First-principles data

TeCl3 (space group No. 8); HISS+SOC; computed smallest direct gap 3.848 eV
Pb3CdTe2S2 (space group Pmmm); DFT (PBEsol); highest zone-centre vibration of the computed cell 153.0 cm⁻¹
Hf2WC3 (space group No. 164); PET-OMat-S (machine-learned potential); energy of formation -0.7 eV/atom
TiIr (space group Cmmm); DFT (PBEsol); lowest optical phonon at the zone centre (negative if imaginary) 101.1 cm⁻¹
LiMgPtBi (space group No. 216); rev-vdW-DF2 (remark: without LO-TO splitting); top optical phonon 290 cm-1
Al2Se5 (space group No. 87), +1% biaxial strain parallel to (001), zero out-of-plane strain; PBEsol+D3(BJ)-ATM; energy relative to the unstrained cell 1.094 meV/atom; mean in-plane stress, positive in tension 0.756 GPa
ordered AlP0.5As0.25Sb0.25 (space group No. 111); DFT (PBEsol); hole mass (harmonic mean over directions) 0.253 m_e; shear modulus (Hill average) 38.64 GPa; Young's modulus (Hill average) 98.49 GPa; elastic constant C11 108.3 GPa; elastic constant C12 55.35 GPa
CdTiN2 (space group No. 166); MACE-MPA-0 (machine-learned potential); lowest optical phonon at the zone centre (negative if imaginary) -161.4 cm⁻¹
Fr2MnI4Cl2 (space group I4/mmm); r2SCAN meta-GGA; highest zone-centre vibration of the computed cell 345.9 cm⁻¹; largest spin moment on one atom 3.475 μB
RbCuS (space group No. 139), relaxed from I-4m2; r2SCANh; computed smallest direct gap 2.764 eV
BaSr3Ca2O6 (space group C2/m); DFT (PBEsol) (remark: doubtful: the cell and its end members may not have kept one structure); energy of mixing from SrCaO2 and BaSrO2 in the P4/mmm structure 2.173 meV/atom
Li3Lu2ScPt3Sn3 (space group No. 44); r2SCAN meta-GGA (remark: without LO-TO splitting); top optical phonon 366 cm-1
Cs2SrMgBi2 (space group P-4m2); DFT (PBEsol) (remark: without LO-TO splitting); top optical phonon 176 cm-1
Mo2VC2 (space group No. 166); PET-OMat-S (machine-learned potential); energy of formation -0.3 eV/atom
SrZnIn (space group No. 12); DFT (PBEsol); volume 26 Å³/atom
Ti2Hf5C7 (space group No. 160); HSE06 hybrid DFT; volume 15 Å³/atom
ZrNbV4 (space group F-43m), +0.5% uniaxial strain along [111]; rVV10; density of states within about 0.2 eV of the Fermi level 1.804 states/eV per atom
ordered TlI0.5Cl0.5 (space group No. 38), under biaxial strain of -1% in the (001) plane; rVV10; lattice constant a 4.990 Å; lattice constant b 4.494 Å; lattice constant c 12.58 Å; density 6.724 g/cm³; mean distance to the nearest neighbour 3.169 Å; shortest distance from Tl to its first shell of neighbours 3.042 Å
SrPdAg4 (space group No. 187), -3% biaxial strain parallel to (10-10), zero out-of-plane strain; r2SCAN meta-GGA; computed band gap 0.0 eV
ordered Cd0.5Zn0.5Se (space group No. 160), under biaxial strain of -1% in the (0001) plane; HSE06 hybrid DFT; computed band gap 1.7 eV; vs experimental value: unstrained Cd0.5Zn0.5Se (alloy, F-43m): band gap 2.1 eV (experimental value quoted from Adachi's 2009 compilation)
TiRuPtAl (space group No. 99); vdW-DF-cx; volume 14 Å³/atom
Sc2SnSe (space group No. 166); AM05; energy of formation -1.1 eV/atom
Zn4OTe3 (space group P-43m), +1.5% biaxial strain in the (001) plane; DFT (PBEsol) (remark: without LO-TO splitting); top optical phonon 333 cm-1
KBiSTe (space group No. 160); DFT-LDA; lowest optical phonon at the zone centre (negative if imaginary) 76.08 cm⁻¹